Computed values

crystal; space group; case; experiment; functional; vacuum work function [eV]
Ge2AsTe4(100) surface; C2/m, #12; top layer half a layer of As, then 2 Te; -; r2SCAN+rVV10; 4.76
Sc5SbSe5(001) surface; C2/m, #12; top layer Sc, then Se; -; DFT (r2SCAN); 2.72
Ba4YPt3O12(20-1) surface; C2/m, #12; top layer Y, then Ba; -; DFT (r2SCAN); 1.74
LaTiGe3; P63/mmc; (0001) surface, ending in half a plane of Ti over LaGe3; -; DFT (r2SCAN); 3.14
omega-phase Zr(0001) surface; -; top layer half a layer of Zr, then 2 Zr; Zr (P63/mmc): work function 4.05 eV (photoelectric measurement); DFT (r2SCAN); 3.44
Sc2Pt4GaAl(10-10) surface; P-3m1, #164; top layer half a layer of GaAl, then ScPt2; -; DFT (r2SCAN); 4.14
Co5Ge3(110) surface; Cmmm, #65; top layer Co, then Ge; -; DFT (r2SCAN); 4.46
Li4Ba(0001) surface; P6_3/mmc, #194; top layer Li, then 3 Li; -; DFT (r2SCAN); 2.97
zinc-blende CoN(331) surface; -; top layer N, then Co; -; DFT (r2SCAN); 5.27
Y8SiSe4S3; R-3m; (10-11) surface, ending in 2 Y over Se2S2; -; DFT (r2SCAN); 3.29
Y2Rh3Ge(01-12) surface; R-3m, #166; top layer RhGe, then Y; -; DFT (r2SCAN); 4.07
Zr3Sb(100) surface; I-4, #82; top layer Zr, then Sb; -; DFT (r2SCAN); 3.51
TiNbC2(10-11) surface; R-3m, #166; top layer half a layer of Ti, then C; -; DFT (r2SCAN); 2.83
ZrTiGe2Te2(001) surface; P4mm, #99; top layer Te, then Ti; -; r2SCAN+rVV10; 4.99
Zr2InC MAX phase(0001) surface; P6_3/mmc, #194; top layer In, then Zr; -; DFT (r2SCAN); 4.25
Ca5MgIn6(100) surface; Immm, #71; top layer Ca5MgIn6, then Ca5MgIn6; -; DFT (r2SCAN); 3.48